DFT results

We ran GGA-PBE on a sheet of HfSnSeS3 (-0.8% uniaxial strain in its plane, at right angles to a shortest lattice vector) (remark: doubtful: the gap is so narrow that the bands may be inverted) and found that its electron band mass is 0.33 m0.
When AlGa2PAs2 (No. 5) is calculated with r²SCAN (remark: doubtful: it includes the strain energy of another functional's geometry), the formation energy is -0.5 eV/atom.
When BiSb3S6 (Cm) is calculated with PBE+D3, the electron band mass is 0.20 m0.
We ran PBE+D3(BJ) on 2H-SnS2 (+3.6% shear strain between [1-100] and [0001]) and found that its mean nearest-neighbour (NN) spacing is 2.576 Å, its distance from sulfur to the closest atom in its first coordination shell is 2.576 Å and its maximum first-shell S–neighbour separation r_max is 2.588 Å.
We ran GGA-PBE on Cu (No. 225) and found that its transverse elastic wave velocity in the polycrystal is 2.399 km/s and its Debye temperature from elastic wave velocities is 350.4 K. Measurements on Cu (Fm-3m) find a transverse speed of sound of 2.27 km/s (298 K) and a Debye temperature of 343 K (fcc).
We ran r²SCAN on Ru4YLaSb4 (No. 12) (+1.5% uniaxial strain along [001]) and found that its N(E) within ~0.2 eV of EF is 0.412 states/eV per atom.
When TiHfO4 (No. 47) (-2.4% uniaxial strain along [100]) is calculated with GGA-PBEsol, the calculated bandgap is 1.9 eV. Experimentally, TiHfO4 (orthorhombic, Pbcn) has an optical gap of 3.42 eV (nanostructure, nanocrystalline sputtered film, allowed indirect transition, optical transmission).
When SnGe (No. 186) is calculated with r²SCAN, the volume per atom is 29 Å³/atom.
We ran GGA-PBE on alpha-MgH2 (No. 136) and found that its volume per atom is 10 Å³/atom. As measured, it has a volume of 10.27 Å³/atom (diffraction).
We ran PET-OMat-S (machine-learned potential) on Ni4Si3Ge (No. 6) (-2.25% biaxial strain in the (010) plane) and found that its volume per atom is 12 Å³/atom.
When Ge2SiN4 (Cc) (+3% biaxial strain in the (100) plane) is calculated with GLLB-SC, the calculated bandgap is 3.5 eV.
When BiScO3 (No. 9) (-2.4% biaxial strain in the (100) plane) is calculated with GGA-PBEsol, the calculated bandgap is 2.5 eV.
When Ti7CN6 (No. 166) (-3.6% uniaxial strain along [1-100]) is calculated with GGA-PBEsol, the volume per atom is 9 Å³/atom.
When NbP (No. 187) (-0.75% biaxial strain in the (10-10) plane) is calculated with PET-OMAD-S (machine-learned potential), the ΔE vs. the undeformed cell is 1.901 meV/atom and the direction-averaged in-plane stress σip (positive for tension) is -2.463 GPa.
When Cd2SbI (R-3m) is calculated with MACE-MPA-0 (machine-learned potential), the elastic constant C11 is 39.30 GPa, the elastic constant C12 is 30.43 GPa, the elastic constant C13 is 20.11 GPa, the elastic constant C33 is 49.22 GPa and the elastic constant C44 is 3.28 GPa.
We ran HSE06@PBE on Ga2CdTe4 (No. 82) (on the lattice of CdIn2Te4) and found that its calculated Eg^dir is 1.358 eV.
We ran GGA-PBE on Ga2S3 (No. 167) (+1.2% biaxial strain in the (0001) plane) and found that its volume per atom is 19 Å³/atom. In the lab, unstrained Ga2S3 (Cc) shows a volume of 21.34 Å³/atom (294 K, diffraction).
When Mn2BaSb2 (No. 139) is calculated with GGA-PBEsol (remark: not the ground state), the volume per atom is 25 Å³/atom.
We ran GGA-PBE on TiHfBa2O6 (No. 225) (remark: doubtful: it includes the strain energy of another functional's geometry) and found that its energy relative to the Pmm2 ordering is -0.166 meV/atom.
We ran revTPSS on Al (Fm-3m) and found that its calculated bandgap is 0.0 eV. Experimentally, Al (Fm-3m) has a band gap of 0 eV (a metal, no gap).
When GaAl7As8 (P-4m2) (+3% biaxial strain in the (001) plane, other dimensions held) is calculated with GGA-PBEsol, the ΔE vs. the undeformed cell is 19.48 meV/atom and the direction-averaged in-plane stress σip (positive for tension) is 4.279 GPa.
When LiMn2O4 (Imma) is calculated with PBE+U, the cell parameter a is 5.779 Å, the unit-cell parameter b is 5.823 Å and the c-axis length is 8.784 Å.
We ran MACE-MPA-0 (machine-learned potential) on Al8ZrBa (No. 12) (+3.6% uniaxial strain along [010]) and found that its ΔE vs. the undeformed cell is 4.101 meV/atom and its longitudinal stress in uniaxial tension (+) or compression (−) is 1.560 GPa.
When 2H-ZnSe is calculated with PBE+D3(BJ), the calculated Eg^dir is 1.279 eV. Experiment gives it a band gap of 2.8 eV (wurtzite, 300 K, direct).
We ran GGA-PBEsol on TiMg (No. 166) (remark: without LO-TO splitting) and found that its highest optical phonon frequency at Γ is 269 cm^-1.
When Pd2Ni2SiGe3 (Pm) is calculated with PET-OMat-S (machine-learned potential), the formation energy is -0.4 eV/atom.
We ran PET-OMAD-S (machine-learned potential) on Ge2Sb2Te5 (No. 8) (+2.4% biaxial strain in the (100) plane) and found that its ΔE vs. the undeformed cell is 9.247 meV/atom and its direction-averaged in-plane stress σip (positive for tension) is 1.934 GPa.
When PtRh (No. 123) (+1.6% biaxial strain in the (110) plane, other dimensions held) is calculated with optB88-vdW, the N(E) within ~0.2 eV of EF is 1.989 states/eV per atom, the ΔE vs. the undeformed cell is 13.66 meV/atom and the direction-averaged in-plane stress σip (positive for tension) is 7.685 GPa.
We ran GGA-PBE on MoCr7N8 (No. 8) (+0.75% biaxial strain in the (001) plane) (remark: doubtful) and found that its volume per atom is 9 Å³/atom.
When cubic TiSrO3 is calculated with PW91, the polycrystalline shear modulus in the Voigt-Reuss-Hill approximation is 114.4 GPa, the E_VRH is 281.1 GPa, the elastic constant C11 is 325.7 GPa, the elastic constant C12 is 96.27 GPa and the elastic constant C44 is 114.1 GPa. In experiments on it, the shear modulus is 116.8 GPa, the Young's modulus is 285 GPa, the C11 is 318.1 GPa (single crystal, 293 K, ultrasonic), the C12 is 102.5 GPa (cubic perovskite, single crystal, 295 K) and the C44 is 123.6 GPa (cubic, single crystal).
When SnCdO2 (No. 129) (on the lattice of MgSnO2) is calculated with DFT-LDA, the N(E) within ~0.2 eV of EF is 0.183 states/eV per atom.
We ran GGA-PBEsol on LaNi3Pb2 (P6/mmm) (at 3 GPa) and found that its N(E) within ~0.2 eV of EF is 1.106 states/eV per atom.